Calculated properties

KScS2 (R-3m, no. 166) was studied in r2SCAN, where its density equals 2.668 g/cm³, its mean distance to the nearest neighbour equals 2.749 Å, its lattice constant a equals 3.830 Å, its lattice constant c equals 21.77 Å and its mean distance from the Sc site to its 6 nearest neighbours equals 2.619 Å. When KScS2 (R-3m) is measured, a = 3.811 Å (single crystal, single-crystal X-ray diffraction).
HfO2 (Pca21) (+2% biaxial strain in the (100) plane) was studied in PET-OMAD-S (machine-learned potential), where its mean lattice thermal conductivity at 300 K equals 7.989 W/(m K) and its mean lattice thermal conductivity at 300 K with a single isotope of each element equals 8.006 W/(m K). In the lab, unstrained HfO2 (phase not stated) shows a thermal conductivity of 1.1 W/(m K) (298 K).
V2Fe (P-3m1, no. 164) (pressure: 2.5 GPa) was studied in HISS, where its calculated band gap equals 0.00 eV.
Within PBEsol, SrMgGa2Al (I-4m2, no. 119) is found to have a volume of 21.7 Å³ per atom.
Within HSE06, Ca2ScS3 (P-3m1, no. 164) is found to have a formation energy of -2.19 eV per atom.
WOBr3 (C2/m) (+2% uniaxial strain along [100], other dimensions held) was studied in r2SCAN+rVV10, where its density of states within about 0.2 eV of the Fermi level equals 0.891 states/eV per atom.
Au2PtIn (I4/mmm) was studied in PET-MAD-S 1.6 (machine-learned potential), where its elastic constant C44 equals 20.77 GPa, its Poisson's ratio (Hill average) equals 0.408, its longitudinal speed of sound in a polycrystal equals 3.124 km/s, its transverse speed of sound in a polycrystal equals 1.230 km/s and its elastic Debye temperature equals 159.2 K.
BaSrGe4P4 (P2/m, no. 10) was studied in rVV10, where its formation energy equals -0.45 eV per atom.
MgLu2IrO6 (R-3) was studied in SevenNet-l3i5 (machine-learned potential), where its shear modulus (Hill average) equals 48.85 GPa, its Young's modulus (Hill average) equals 128.1 GPa, its elastic constant C11 equals 226.6 GPa, its elastic constant C12 equals 109.0 GPa, its elastic constant C13 equals 68.92 GPa and its elastic constant C33 equals 130.6 GPa.
ScInN2 (C2/m, no. 12) was studied in LDA, where its mean electron effective mass equals 0.44 electron masses.
Within PET-OMat-S (machine-learned potential), VNi2Si2 (I4/mmm, no. 139) is found to have a volume of 12.4 Å³ per atom.
Within HISS, PoCl (C2/m) (+2.25% biaxial strain in the (001) plane) is found to have a calculated smallest direct gap of 1.208 eV.